According to LDA, VSeTe in P-6m2 has a net magnetic moment μ of 0.16 μ_B/atom.
According to SCAN, BaSrInBiSe6 in F-43m has an average DOS within approximately ±0.2 eV of the Fermi level of 0.674 states/eV per atom.
According to PBE, BaSnZr2O6 in P4/mmm (remark: doubtful: it includes the strain energy of another functional's geometry) has a formation energy per atom of -2.79 eV atom⁻¹.
According to RPBE, TiVO4 in Cmmm (-3% axial strain along [010] at fixed cross-section) has a net magnetic moment μ of 0.17 μ_B/atom.
Measurements on Mg2Ge (Fm-3m) find a formation enthalpy of -120 kJ/mol (most negative of the published measurements). According to PBEsol, antifluorite Mg2Ge in Fm-3m has a formation energy per atom of -0.29 eV atom⁻¹.
As measured, unstrained Ag2BiO3 (orthorhombic Pnn2) has a band gap of 1.25 eV (ceramic, spectroscopic ellipsometry). At the r2SCAN level, Ag2BiO3 in Pc ([100]–[010] shear strain: +2.25%) shows a calculated direct gap E_g,dir of 0.969 eV.
According to PET-MAD-S 1.6 (machine-learned potential), Cs3ClBr2 in P-6m2 (remark: without LO-TO splitting) has a highest Γ-point phonon frequency of 129 cm^-1.
According to LDA, Au2HgSn in P-6m2 has an average DOS within approximately ±0.4 eV of the Fermi level of 0.355 states/eV per atom.